Crystal & Symmetry & measured & Functional & Volume [Å³/atom] \\
\hline
Tl$_{4}$Ca$_{3}$Mn$_{2}$S$_{7}$ & #156 & - & r2SCAN meta-GGA & 26.1 \\
Sr$_{2}$Mn$_{5}$As$_{4}$F$_{2}$ & #115 & - & r2SCAN meta-GGA & 19.9 \\
LiCuFe2S4 & P-1, No. 2 & - & r2SCAN meta-GGA & 18.4 \\
Tl$_{4}$Cr$_{8}$O$_{25}$ & #1 & - & r²SCAN+U & 15.8 \\
K$_{4}$SeS$_{2}$ & #166 & - & r²SCAN+rVV10 & 31.1 \\
LiCaSbO$_{4}$ & #10 & - & r2SCAN meta-GGA & 11.9 \\
Ta3Sn & Pm-3n & volume 18.36 Å³/atom (diffraction) & GGA-PBE & 18.8 \\
MgTi$_{2}$Ag$_{2}$ & #139 & - & r2SCAN meta-GGA & 17.4 \\
Tm$_{3}$Mg & #225 & - & GGA-PBE & 28.3 \\
AuSbCl7 & C2 & - & r²SCAN+D4 & 29.5 \\
Li$_{3}$ZnInGe$_{2}$ & #160 & - & r²SCAN+rVV10 & 18.0 \\
Cs$_{2}$SrSnI$_{6}$ & #123 & - & r²SCAN+rVV10 & 49.4 \\